DFT results

| Formula | Symmetry | Case | Functional | Volume [Å³/atom] | experimental value |
|---|---|---|---|---|---|
| WReSe4 | P-6m2 | - | PBE+D3(BJ) | 19.6 | - |
| CaMg4Sc | R3m | - | DFT (PBEsol) | 25.1 | - |
| WTaIrPt | Pmm2 | - | DFT (PBE) | 15.8 | - |
| ordered In0.5Ga0.5N | R3m | (0001)-plane biaxial strain: -2.4% | PET-MAD-S 1.6 (machine-learned potential) | 13.0 | - |
| Fe7Rh4Ni3 | Pm | - | DFT (PBEsol) | 11.8 | - |
| tetragonal perovskite PbTiO3 | - | (100)-plane biaxial strain: +2.4% | PET-OMat-S (machine-learned potential) | 14.5 | unstrained PbTiO3 (P4mm): volume 12.66 Å³/atom (90 K, diffraction) |
| ilmenite CdSnO3 | R-3 | (10-10)-plane biaxial strain: +2% | DFT (PBEsol) | 13.3 | - |
| rocksalt YAs | Fm-3m | - | DFT (PBE) | 24.7 | volume 24.21 Å³/atom (diffraction) |
| Li2CdSiS4 | I-4 | -2% uniaxial strain along [001] | DFT (PBE) | 21.2 | - |
| MgFeO3 | R-3 | - | SevenNet-l3i5 (machine-learned potential) | 10.4 | - |
| Cs2ZrCl6 | Fm-3m | - | DFT (PBE) | 34.7 | volume 31.31 Å³/atom (diffraction) |
| HfMoCN | P3m1 | (0001)-plane biaxial strain: +3% | PET-OMat-S (machine-learned potential) | 11.4 | - |